zinc blende SeZn (F-43m, No. 216), under 1 GPa pressure / DFT-PBEsol (remark: without LO-TO splitting) / highest zone-center phonon frequency: 215 cm-1; vs observed: SeZn (zinc blende, F-43m) at ambient pressure: highest zone-centre phonon 205 cm⁻¹ (powder, 300 K, Raman scattering)
rhombohedral AuPt (R-3m, No. 166) / DFT-PBEsol (remark: without LO-TO splitting) / highest zone-center phonon frequency: 175 cm-1